compound	symmetry	system	theory	remark	result	measured
Cs2HfO3	Cmcm	-	HSE06 hybrid DFT	-	calculated E_g (direct) 4.65 eV	-
Na2AgCd5	I4/mmm	-	r2SCAN meta-GGA	-	E_f -0.04 eV per atom	-
Li4CdP2	P-4m2	-	r2SCAN+rVV10	-	magnetization M 0.00 μB per atom	-
CaPbTi2O6	R3	-	HSE06 hybrid DFT	-	calculated electronic band gap 3.42 eV	-
cubic perovskite RbHgF3	-	-	r2SCAN meta-GGA	without LO-TO splitting	highest phonon wavenumber at q = 0 (without LO–TO splitting) 387 cm-1	-
NaLi2Cl3	Cmc2_1	-	DFT (PBEsol)	-	volumetric mass density 1.76 g/cm^3	-
Li2SrTa2O7	I4/mmm	-	HSE06 hybrid DFT	-	calculated E_g (direct) 4.20 eV; volumetric mass density 6.72 g/cm^3; energy relative to the most stable decomposition products -1 meV per atom	Li2SrTa2O7 (Cmcm): optical gap = 3.9 eV (roughly, at an unstated temperature, by diffuse reflectance, on a powder)
Ra3SnSe3S	Cmc2_1	-	r2SCAN+rVV10	-	electron effective mass m* 0.64 m₀	-
δ-LiAlO2	-	-	r2SCAN meta-GGA	-	magnetization M 0.00 μB per atom	-
Rb2Si2O5	C2/c	gap: G0W0	the Bethe-Salpeter equation (on r2SCAN's bands)	-	Bethe-Salpeter binding energy E_b of the first singlet exciton 1.000 eV; splitting between the lowest singlet and the lowest bright exciton 0.000 meV; energy of the first non-dark singlet exciton relative to the lowest singlet 0.000 meV; total oscillator strength of the lowest bright exciton 0.41 per nm³; f_osc (first bright exciton, optimal polarization) 1.2 per nm³; exciton singlet–triplet splitting 137.5 meV	-
CsSbO2	C2/c	-	r2SCAN+rVV10, averaged at 300 K	-	⟨m_h*⟩ 3.48 m₀	-
CsSnS3	P-1	-	r2SCAN+rVV10	-	atomic volume 30.2 Å3/atom	-
Ni3Be2Si4	P-3m1	-	r2SCAN meta-GGA	-	magnetization M 0.00 μB per atom	-
Ag2ZrBr6	C2/m	-	r2SCAN+rVV10	-	magnetization M 0.00 μB per atom	-
BaI2Cl4	I4/mmm	-	r2SCAN meta-GGA	-	magnetization M 0.00 μB per atom	-
HfWC2	P63/mmc	-	r2SCAN meta-GGA	-	magnetization M 0.00 μB per atom	-
Lu3N2	R-3m	-	r2SCAN meta-GGA	-	atomic volume 16.5 Å3/atom	-
In4Te4SeS	Pc	-	r2SCAN+rVV10	-	atomic volume 33.4 Å3/atom	-
TlVO2(TeO3)	Pna2_1	-	r2SCAN meta-GGA	-	volumetric mass density 6.18 g/cm^3; energy relative to the most stable decomposition products -11 meV per atom; cohesive energy E_c 4.63 eV per atom	density = 6.103 g/cm³ (single crystal, calculated from X-ray cell, X-ray diffraction)
InReO4	I41/a	-	r2SCAN+rVV10	-	magnetization M 0.00 μB per atom	-
MgRh2Ge	Fm-3m	-	r2SCAN meta-GGA	-	bulk resistivity at room temperature 9.6 uOhm cm	-
BiTh2AsN2	P-4m2	-	r2SCAN+rVV10	-	atomic volume 22.7 Å3/atom	-
RhPb2	I4/mmm	-	r2SCAN+rVV10	-	site magnetic moment (max.) 0.39 Bohr magnetons; J_s 0.06 T; absolute spin polarisation at the Fermi level 9 %; magnetic energy difference ΔE = E_other − E_FM (lowest-energy other order) 9 meV per magnetic atom	-
TiS3	P21/m	-	HSE06 hybrid DFT	-	calculated E_g (direct) 1.08 eV	optical gap = 1.0 eV (rounded literature value)